{"compound": "monoclinic WO3", "space_group": "#14", "measured": "volume = 13.22 Å³/atom (diffraction)", "method": "r2SCAN", "volume [Å³/atom]": 13.4}
{"compound": "Zr0.75Nb2.25Zn3N", "space_group": "Fd-3m", "system": "random alloy", "method": "r2SCAN", "volume [Å³/atom]": 14.5}
{"compound": "Y0.754Ho0.246N", "space_group": "#225", "system": "disordered solid solution", "method": "r2SCAN", "volume [Å³/atom]": 14.6}
{"compound": "Sc0.233Y0.767Ge", "space_group": "#63", "system": "disordered solid solution", "method": "r2SCAN", "volume [Å³/atom]": 21.9}
{"compound": "SrBi6O4(PO4)4", "space_group": "#2", "measured": "volume = 13.59 Å³/atom (293 K, diffraction)", "method": "r2SCAN", "volume [Å³/atom]": 13.7}
{"compound": "Cu2Zn0.25Mn0.75SiSe4", "space_group": "#31", "system": "disordered solid solution", "method": "r2SCAN", "volume [Å³/atom]": 21.5}
{"compound": "C5H3Br2HgI2N", "space_group": "#15", "measured": "volume = 20.76 Å³/atom (293 K, diffraction)", "method": "r²SCAN+rVV10", "volume [Å³/atom]": 19.9}
{"compound": "Zn0.867Sn0.133S", "space_group": "#216", "system": "disordered solid solution", "method": "r2SCAN", "remark": "The cell didn't keep the structure that is given, since its atoms moved up to 1.1 Å from their sites, so its values are those of a distorted form", "volume [Å³/atom]": 20.6}
{"compound": "3R-NbS2", "method": "r²SCAN+rVV10", "volume [Å³/atom]": 19.7}
{"compound": "Pb0.636Zn0.364S", "space_group": "#225", "system": "disordered solid solution", "method": "r²SCAN+rVV10", "remark": "The cell didn't keep the structure that is given, since its atoms moved up to 1.4 Å from their sites, so its values are those of a distorted form", "volume [Å³/atom]": 24.0}
{"compound": "Sc0.5Ti0.5Pd2In", "space_group": "#225", "system": "disordered solid solution", "method": "r2SCAN", "volume [Å³/atom]": 16.9}
{"compound": "(Y0.104In0.896)2O3", "space_group": "#206", "system": "disordered solid solution", "method": "r2SCAN", "volume [Å³/atom]": 13.3}
{"compound": "MnPt0.75Ir0.25", "space_group": "P4/mmm", "system": "random alloy", "method": "r2SCAN", "volume [Å³/atom]": 14.4}
{"compound": "4Hb-TaSe2", "space_group": "#194", "measured": "volume = 21.75 Å³/atom (diffraction)", "method": "r²SCAN+rVV10", "volume [Å³/atom]": 22.0}
{"compound": "BiIn3Te2", "space_group": "I4/mmm", "method": "r²SCAN+rVV10", "volume [Å³/atom]": 29.8}
{"compound": "MgSc2S4 thiospinel", "measured": "volume = 21.43 Å³/atom (diffraction)", "method": "r2SCAN", "volume [Å³/atom]": 21.6}
{"compound": "RhGeS3", "space_group": "P21/m", "method": "r²SCAN+rVV10", "volume [Å³/atom]": 18.3}
{"compound": "Ba3Nb0.5As1.5O8", "space_group": "#166", "system": "disordered solid solution", "method": "r2SCAN", "volume [Å³/atom]": 16.2}
{"compound": "La2RuC", "space_group": "#71", "method": "r²SCAN+rVV10", "volume [Å³/atom]": 26.2}
{"compound": "AgNb2PS10", "space_group": "#15", "method": "r²SCAN+rVV10", "volume [Å³/atom]": 21.5}
{"compound": "Cd7ZnTe8", "space_group": "F-43m", "method": "r²SCAN+rVV10", "volume [Å³/atom]": 33.7}
{"compound": "CoRh2Se4", "space_group": "#12", "method": "r2SCAN", "volume [Å³/atom]": 18.6}
{"compound": "Lu2Ge2O7", "space_group": "P41212", "measured": "volume = 12.57 Å³/atom (diffraction)", "method": "r2SCAN", "volume [Å³/atom]": 12.6}
{"compound": "MoNF3", "space_group": "#2", "method": "r²SCAN+rVV10", "volume [Å³/atom]": 14.7}
{"compound": "Mo2C", "space_group": "#58", "method": "r2SCAN", "volume [Å³/atom]": 12.4}
{"compound": "W0.85Hf0.15Se2", "space_group": "#194", "system": "disordered solid solution", "method": "r²SCAN+rVV10", "volume [Å³/atom]": 21.2}
{"compound": "Cd0.743Ge0.257Te", "space_group": "F-43m", "system": "random alloy", "method": "r²SCAN+rVV10", "remark": "The cell didn't keep the structure that is given, since its atoms moved up to 1.1 Å from their sites, so its values are those of a distorted form", "volume [Å³/atom]": 33.5}
{"compound": "In2V0.375Ti0.625O5", "space_group": "Pna21", "system": "random alloy", "method": "r²SCAN+U", "volume [Å³/atom]": 11.8}
{"compound": "Te0.75Se0.25O3", "space_group": "#167", "system": "disordered solid solution", "method": "r2SCAN", "volume [Å³/atom]": 11.0}
{"compound": "Cu5Sn2S7", "space_group": "#5", "measured": "volume = 19.59 Å³/atom (293 K, diffraction)", "method": "r2SCAN", "volume [Å³/atom]": 19.5}
{"compound": "CuAl(S0.625Se0.375)2", "space_group": "#122", "system": "disordered solid solution", "method": "r2SCAN", "volume [Å³/atom]": 19.5}
{"compound": "(In0.25Gd0.75)2O3", "space_group": "#206", "system": "disordered solid solution", "method": "r2SCAN", "volume [Å³/atom]": 15.1}